HSE06 predicts that magnesium cyanamide [R3̄m, #166] (under +1.5% shear between [112̄0] and [11̄00]) has a calculated minimum vertical band gap of 5.850 eV, an E_strained − E_unstrained of 0.405 meV/atom and a shear component of the stress tensor of 0.789 GPa.
HSE06 predicts that delafossite AgAlO2 [R-3m] has a calculated minimum vertical band gap of 4.169 eV.
LC-ωPBE gives tetragonal perovskite strontium hafnate a calculated minimum vertical band gap of 11.29 eV. Experiment gives SrHfO3 (Pnma) a band gap of 6.1 eV (film, spectroscopic ellipsometry).
r²SCAN predicts that Ga2AlP2As [I-4m2] (at 4 GPa) has a calculated minimum vertical band gap of 1.879 eV.
B3LYP predicts that YGa₃Al₂N₆ [P4̄m2, #115] has a calculated minimum vertical band gap of 3.369 eV.
HSE06 predicts that InGaO3 [R3c] (+1.5% biaxial strain in the (0001) plane) has a calculated minimum vertical band gap of 3.319 eV. When unstrained InGaO3 (β-Ga2O3 type, C2/m) is measured, the band gap is 3.3 eV (approximate).
GW (G0W0 from r2SCAN) gives Mg2Cd3Se5 [R-3m] (on the lattice of Mg2Cd3S5) a calculated minimum vertical band gap of 1.358 eV.
r²SCAN predicts that AlSiCN [P3m1] (-1.5% biaxial strain in the (11-20) plane) has a calculated minimum vertical band gap of 4.956 eV.
HSE06 gives Cd₂BeS₂Te [I4̄m2, #119] a calculated minimum vertical band gap of 1.694 eV.
GW (G0W0 from PBE) predicts that rhombohedral barium titanate [R3m, #160] (external pressure of 4 GPa) has a calculated minimum vertical band gap of 3.721 eV. In experiments on BaTiO3 (P4mm) at ambient pressure, the smallest direct gap is 3.05 eV (298 K, optical absorption).
DD-RSH-CAM gives PS [C2/c, #15] a calculated minimum vertical band gap of 3.861 eV.
GW (G0W0 from r2SCAN) gives CdTiWO₆ [P312, #149] a calculated minimum vertical band gap of 4.348 eV.
HSE06 gives Sr₃SeTe₂ [P3̄m1, #164] a calculated minimum vertical band gap of 3.157 eV.
HSE06 predicts that gallium antimonide [P4₂/mnm, #136] has a calculated minimum vertical band gap of 0.772 eV. In experiments on GaSb (F-43m), the band gap is 0.67 eV (direct).
evGW@r2SCAN gives Cs₂HgSe₂ [I4/mmm, #139] a calculated minimum vertical band gap of 4.141 eV. When Cs2HgSe2 (Pbam) is measured, the band gap is 2.9 eV (powder, diffuse reflectance).
vdW-DF2 gives strontium peroxide [Immm, #71] (constrained to the CaO₂ lattice) a calculated minimum vertical band gap of 1.887 eV.